Q: What does PBE+U give for PtCoO2 (R-3m)?
A: The density of states within about 0.2 eV of the Fermi energy is 0.121 states/eV per atom.

Experiment gives Bi2SeO5 (Aem2) a = 11.425, b = 16.244, c = 5.487 Å (293 K, diffraction, on the paper's own axes).
Task: estimate the PBE+D3(BJ) result for α-Bi2SeO5 (+1.5% axial strain in the [001] direction).
Answer: a 11.31 Å, cell parameter along the b axis 16.34 Å, cell length c 5.606 Å, theoretical density 7.395 g/cm^3, mean NN distance 1.959 Å and minimum distance from Se to its nearest neighbors 1.717 Å

Q: What does PET-MAD-S 1.6 (machine-learned potential) give for trigonal ordered Hg0.5Zn0.5S (P3m1, #156) (+0.8% axial strain in the [0001] direction)?
A: The volume is 22.7 A^3/atom.

Q: What does rSCAN give for Nb2S5 (Pbam) (remark: doubtful: it includes the strain energy of another functional's geometry)?
A: The energy relative to the Cmmm phase is -63.01 meV/atom.

Q: What does CHGNet 0.3.0 (machine-learned potential) give for hexagonal CaNi5 (P6/mmm, #191)?
A: The B0 is 134 GPa.

Task: estimate the PBEsol result for tetragonal Zr2CN (P4/mmm, #123) (+1.5% axial strain in the [001] direction).
Answer: average lateral strain -0.246 %

Task: estimate the WC result for rhombohedral ordered W0.5Mo0.5 (R-3m, #166).
Answer: density of states within about 0.2 eV of the Fermi energy 0.761 states/eV per atom and average vF 6.848 10⁵ m/s

Task: estimate the PBEsol result for rock-salt YSb (Fm-3m).
Answer: Poisson's ratio (Hill) 0.258, polycrystalline longitudinal sound velocity 4.353 km s⁻¹, isotropic aggregate VS 2.485 km s⁻¹, Debye temperature from elastic constants 268.7 K and average vF 7.428 10⁵ m/s

Q: What does PBE+U give for triclinic Bi4CoNi3O12 (P-1, #2)?
A: The formation energy from the elements is -1.38 eV/atom.

Task: estimate the LDA result for trigonal GeSSe (P3m1, #156).
Answer: volume 20.2 A^3/atom

Q: What does r²SCAN give for CaAgGe (P-62m) (+1% biaxial strain in the (0001) plane)?
A: The a is 7.149 Å, the cell length c is 4.409 Å, the theoretical density is 5.630 g/cm^3, the mean NN distance is 2.871 Å, the minimum distance from Ag to its nearest neighbors is 2.776 Å and the maximum distance from Ag to its first-shell neighbors is 3.449 Å.

Q: What does r2SCAN+rVV10 give for orthorhombic ordered InP0.5As0.5 (Pmn21, #31)?
A: The formation energy from the elements is -0.35 eV/atom.